compound; symmetry; case; functional; remark; result; observed
ordered TiCl₁.₅I₁.₅; P6̄2m; -; vdW-DF-cx; -; "calculated largest energy gap near the Fermi level 0.201 eV; calculated electronic gap between occupied and empty levels 0.201 eV"; -
Pt₃MgO₆; Cmmm; Be incorporated on the Mg sublattice (Be_Mg), on 1 of 4 sublattice sites; mBEEF; -; "calculated largest energy gap near the Fermi level 0.302 eV; calculated electronic gap between occupied and empty levels 0.302 eV"; -
MgZn3S2Te2; Pm; neutral Te vacancy (next to 1 Mg and 3 Zn), 32-atom cell; HSE06 hybrid DFT; -; "calculated largest energy gap near the Fermi level 2.207 eV; calculated electronic gap between occupied and empty levels 2.207 eV"; -
CdP₂; Pna2₁; Li incorporated on the P sublattice (Li_P) (site 1 of 2), on 1 of 16 sublattice sites; evGW0@r²SCAN; -; "calculated largest energy gap near the Fermi level 1.599 eV; calculated electronic gap between occupied and empty levels 1.599 eV"; undoped CdP2 (phase not stated): band gap = 1.93 eV (approximate)
enargite Cu₃AsS₄; -; Se incorporated on the As sublattice (Se_As), on 1 of 4 sublattice sites; r2SCAN meta-GGA; -; "calculated largest energy gap near the Fermi level 0.329 eV; calculated electronic gap between occupied and empty levels 0.000 eV"; undoped Cu3AsS4 (Pmn21): band gap = 1.24 eV
Ga₂S₂Te; I4₁md; -; DFT-LDA; -; "calculated largest energy gap near the Fermi level 1.977 eV; calculated electronic gap between occupied and empty levels 1.977 eV"; -
Zn2SiO4; I-42d; -; RS-DDH; -; "calculated largest energy gap near the Fermi level 5.745 eV; calculated electronic gap between occupied and empty levels 5.745 eV"; Zn2SiO4 (willemite, R-3): band gap = 5.4 eV
PtK₃H₅; P4/mbm; -; HSE06 hybrid DFT; -; "calculated largest energy gap near the Fermi level 4.193 eV; calculated electronic gap between occupied and empty levels 4.193 eV"; -
AlWO₄; C2/m; Se incorporated on the O sublattice (Se_O) (site 3 of 3), on 1 of 24 sublattice sites; PBE0; -; "calculated largest energy gap near the Fermi level 2.763 eV; calculated electronic gap between occupied and empty levels 2.763 eV"; -
Ca₅SrSe₆; C2/m; As incorporated on the Se sublattice (As_Se) (site 1 of 2), on 1 of 18 sublattice sites; r²SCAN+rVV10; -; "calculated largest energy gap near the Fermi level 1.595 eV; calculated electronic gap between occupied and empty levels 0.204 eV"; -
YSiO; R3̄m; neutral Si vacancy defect (Vac_Si), 24-atom supercell; HLE17; -; "calculated largest energy gap near the Fermi level 0.311 eV; calculated electronic gap between occupied and empty levels 0.000 eV"; -
olivine-type CoPO₄; -; Ir incorporated on the Co sublattice (Ir_Co), on 1 of 8 sublattice sites; r²SCANh; "not the ground state; doubtful"; "calculated largest energy gap near the Fermi level 0.791 eV; total spin moment per cell 26 μ_B; maximum site-projected spin moment 3.173 μ_B"; -
ordered Hg₀.₅Zn₀.₅Se; Pmn2₁; neutral F interstitial (Fᵢ), 32-atom supercell; HSE06 hybrid DFT; -; "calculated largest energy gap near the Fermi level 0.936 eV; calculated electronic gap between occupied and empty levels 0.000 eV"; -
chalcopyrite CuBSe₂; -; Sn incorporated on the Cu sublattice (Sn_Cu), on 1 of 8 sublattice sites; WC; -; "calculated largest energy gap near the Fermi level 0.411 eV; calculated electronic gap between occupied and empty levels 0.000 eV"; -
ordered Cd₀.₅Hg₀.₅S; P3m1; -; HSEsol; -; "calculated largest energy gap near the Fermi level 0.994 eV; calculated electronic gap between occupied and empty levels 0.994 eV"; -
In₃P₂As; P4̄m2; -; DFT (PBEsol); -; "calculated largest energy gap near the Fermi level 0.216 eV; calculated electronic gap between occupied and empty levels 0.216 eV"; -
ordered Mg₀.₅Zn₀.₅S₀.₇₅Se₀.₂₅; Pm; neutral Se-on-S antisite defect (Se_S) (site 1 of 3), 32-atom supercell; HSE06 hybrid DFT; -; "calculated largest energy gap near the Fermi level 3.395 eV; calculated electronic gap between occupied and empty levels 3.395 eV"; -
Zn3V2O8; Cmce; Nb substituting for V, 1 in 4; DD-r²SCANH; -; "calculated largest energy gap near the Fermi level 5.216 eV; calculated electronic gap between occupied and empty levels 5.216 eV"; undoped Zn3V2O8 (Cmce): band gap = 2.96 eV (powder, UV-vis absorption edge with integrating sphere)
ordered Cd₀.₅Zn₀.₅Se; I4̄2d; S incorporated on the Se sublattice (S_Se), on 1 of 16 sublattice sites; HSE06 hybrid DFT; -; "calculated largest energy gap near the Fermi level 1.890 eV; calculated electronic gap between occupied and empty levels 1.890 eV"; undoped Cd0.5Zn0.5Se (alloy, F-43m): band gap = 2.1 eV (experimental value quoted from Adachi's 2009 compilation)
hexagonal GaInO₃; P6₃/mmc; -; GW (G0W0@HSE06); -; "calculated largest energy gap near the Fermi level 3.905 eV; calculated electronic gap between occupied and empty levels 3.905 eV"; GaInO3 (β-Ga2O3 type, C2/m): band gap = 3.3 eV (approximate)
MgCd3S4; P-4m2; Be substituting for Mg, 1 in 4; r²SCAN+D4; -; "calculated largest energy gap near the Fermi level 1.980 eV; calculated electronic gap between occupied and empty levels 1.980 eV"; -
Y₄N₂STe₂; C2/m; -; HSE06 hybrid DFT; -; "calculated largest energy gap near the Fermi level 1.572 eV; calculated electronic gap between occupied and empty levels 1.572 eV"; -
CdAg₂SiSSe₃; Cm; Sb incorporated on the Cd sublattice (Sb_Cd), on 1 of 4 sublattice sites; DFT (PBEsol); doubtful; calculated largest energy gap near the Fermi level 0.364 eV; -
ordered ZnS₀.₄Se₀.₂Te₀.₄; Cm; -; DFT (PBEsol); -; "calculated largest energy gap near the Fermi level 0.986 eV; calculated electronic gap between occupied and empty levels 0.986 eV"; -
ordered In₀.₂₅Ga₀.₇₅As₀.₃₇₅Sb₀.₆₂₅; Fmm2; neutral Ga-on-In antisite defect (Ga_In), 32-atom supercell; HSE06 hybrid DFT; -; "calculated largest energy gap near the Fermi level 0.416 eV; calculated electronic gap between occupied and empty levels 0.416 eV"; -
Ca2GeS4; P21; As substituting for S (site 3 of 4), 1 in 16; HISS; -; "calculated largest energy gap near the Fermi level 1.890 eV; calculated electronic gap between occupied and empty levels 1.890 eV; total spin moment per cell 1 μ_B; maximum site-projected spin moment 0.401 μ_B"; -
Na₂SiTeO₆; R3; -; HSE06 hybrid DFT; -; "calculated largest energy gap near the Fermi level 5.411 eV; calculated electronic gap between occupied and empty levels 5.411 eV"; -
ordered Ba₀.₃₇₅Sr₀.₆₂₅TiO₃; P4/mmm; -; r2SCAN meta-GGA; -; "calculated largest energy gap near the Fermi level 2.228 eV; calculated electronic gap between occupied and empty levels 2.228 eV"; -
beta-BeH₂O₂; -; As incorporated on the O sublattice (As_O) (site 2 of 2), on 1 of 16 sublattice sites; DFT (PBEsol); doubtful; calculated largest energy gap near the Fermi level 1.951 eV; -
InZn₃ScO₆; R3m; -; DFT (PBEsol); -; "calculated largest energy gap near the Fermi level 1.316 eV; calculated electronic gap between occupied and empty levels 1.316 eV"; -
Zn₄Cd₃Te₇; R3m; -; BLYP; -; "calculated largest energy gap near the Fermi level 0.730 eV; calculated electronic gap between occupied and empty levels 0.730 eV"; -
Ca₃Sb₂S₄Te₂; C2/m; -; HSE06+D3(BJ); -; "calculated largest energy gap near the Fermi level 1.564 eV; calculated electronic gap between occupied and empty levels 1.564 eV"; -